DFT results

* Hg2CdTe3 (P-3m1): PET-OMat-S (machine-learned potential) volume per atom 29.1 Å3/atom
* rhombohedral TaAuBr6 (R-3), at 8 GPa: GLLB-SC (remark: doubtful) hole effective mass mh* harmonically averaged over directions 0.565 mₑ
* trigonal CrTa5 (P-3m1): RPA@r2SCAN formation energy 0.06 eV atom⁻¹
* monoclinic TaLuSe4 (P2/c), +3.6% shear strain between [001] and [010]: r2SCAN mean NN distance 2.557 angstrom, shortest Ta–X distance (X in the first shell) 2.420 angstrom, d_max from Ta to its first coordination shell 2.667 angstrom
* Co2AuSn (P4/mmm): LDA net magnetization 0.28 μ_B/atom
* cubic CoRu7 (Fm-3m): HSE03 K0 341 GPa
* orthorhombic dizirconium silicide (Zr2Si) (Pnma): PBEsol volume per atom 19.2 Å3/atom [expt.: Zr2Si (I4/mcm): volume 19.29 Å³/atom (diffraction)]
* tetragonal UPSe (P4/nmm), +0.8% uniaxial strain along [001]: rMS-RPBEl density of states within about 0.2 eV of the Fermi energy 1.820 states/eV per atom, spin polarization near the Fermi level 84.05 %, maximum atom-resolved spin moment 2.099 μ_B [expt.: unstrained UPSe (P4/nmm): ordered moment 1.35 μB (for U, 4 K, neutron powder diffraction)]
* tetragonal sodium hexafluorotantalate (NaTaF6) (P4_2/mcm), +4.5% shear strain between [001] and [110]: r2SCANh theoretical Eg (direct) 7.965 eV
* cubic carbon diselenide (CSe2) (Pa-3): r2SCAN (remark: doubtful: it includes the strain energy of another functional's geometry) formation energy 0.63 eV atom⁻¹
* orthorhombic Ga2NiSc2 (Amm2): r2SCAN density of states within about 0.2 eV of the Fermi energy 0.593 states/eV per atom
* tetragonal Zn5STe4 (I-4): optPBE-vdW effective mass of electrons 0.08 mₑ
* orthorhombic GaAl2Zn3Rh6 (Cmmm): GAM density of states within about 0.4 eV of the Fermi energy 0.312 states/eV per atom
* tetragonal K4Cd4As2BiSb (I4mm), on the lattice of K4Mg4As2BiSb: HSE06 theoretical Eg (direct) 0.631 eV
* tetragonal tristrontium aluminate (Sr3Al2O6) (I4/mmm), -2.4% biaxial strain in the (100) plane: MS0 hole effective mass mh* harmonically averaged over directions 1.095 mₑ
* monoclinic HfLi2K2Te4 (C2/m): AM05 (remark: doubtful) effective mass of electrons 0.30 mₑ
* monoclinic calcium peroxide (CaO2) (C2/c): LDA hole effective mass mh* harmonically averaged over directions 2.299 mₑ
* cubic SnCo2Hf (Pm-3m): WC spin polarization near the Fermi level -25.06 %, maximum atom-resolved spin moment 0.705 μ_B
* Pb7STe6 (C2/m), +0.5% biaxial strain in the (001) plane: HSE06 theoretical band gap Eg 1.08 eV
* tetragonal Al2Mo2Ti (P4/mbm): PET-OMat-S (machine-learned potential) (remark: without LO-TO splitting) highest optical phonon frequency at Γ 489 cm⁻¹
* tetragonal SnGe3Si6 (I-4m2): r2SCAN volume per atom 22.1 Å3/atom
* triclinic C7H3ClN2O2 (P-1), +1.5% biaxial strain in the (001) plane: r2SCAN+rVV10 hole effective mass mh* harmonically averaged over directions 3.037 mₑ, E(ε) − E(0) 0.276 meV atom⁻¹, half-trace of the in-plane stress tensor (compression negative) 0.247 GPa
* orthorhombic SnAg2S2Te (Imm2): PBEsol volume per atom 26.2 Å3/atom
* trigonal Ga2Al4AsBi5 (P3m1), +2% biaxial strain in the (11-20) plane: MACE-MPA-0 (machine-learned potential) E(ε) − E(0) 5.598 meV atom⁻¹, half-trace of the in-plane stress tensor (compression negative) 1.392 GPa
* monoclinic Ta3Si5Ge (C2): PBEsol density of states within about 0.2 eV of the Fermi energy 0.370 states/eV per atom, VRH shear modulus G 146.1 GPa, Young's modulus (Voigt–Reuss–Hill average) 349.5 GPa, Poisson's ratio (Hill) 0.196, polycrystalline longitudinal sound velocity 6.350 km/s, vt (polycrystal) 3.903 km/s
* cubic InNiPtMg (F-43m), -1% uniaxial strain along [111]: optB88-vdW density of states within about 0.2 eV of the Fermi energy 0.522 states/eV per atom, mean magnitude of the group velocity on the Fermi surface 6.670 10⁵ m/s, E(ε) − E(0) 0.912 meV atom⁻¹, uniaxial tensile stress (negative in compression) -1.835 GPa
* infinite-layer CuSrO2 (P4/mmm): PBEsol+DMFT largest screened d-shell local moment in the paramagnetic phase 0.169 μ_B, largest unscreened (instantaneous) d-shell local moment 0.753 μ_B, quasi-particle mass in units of the bare band mass 1.618
* orthorhombic Cu3Ni2Pt (Amm2): PBEsol volume per atom 11.7 Å3/atom
* orthorhombic Ga3AlPBi3 (Pmm2): r2SCAN density of states within about 0.2 eV of the Fermi energy 0.038 states/eV per atom, VRH shear modulus G 28.94 GPa, Young's modulus (Voigt–Reuss–Hill average) 72.99 GPa, Poisson's ratio (Hill) 0.261, polycrystalline longitudinal sound velocity 3.721 km/s, vt (polycrystal) 2.117 km/s
* In2GaP2As (Immm): PET-OMat-S (machine-learned potential) (remark: without LO-TO splitting) highest optical phonon frequency at Γ 227 cm⁻¹
* hexagonal BeNaAs (P6_3/mmc): HSE06 theoretical band gap Eg 2.00 eV
* tetragonal Bi5Co5V4 (I-4): PET-OMat-S (machine-learned potential) lowest ω_opt(Γ) (< 0 if imaginary) 64.05 cm⁻¹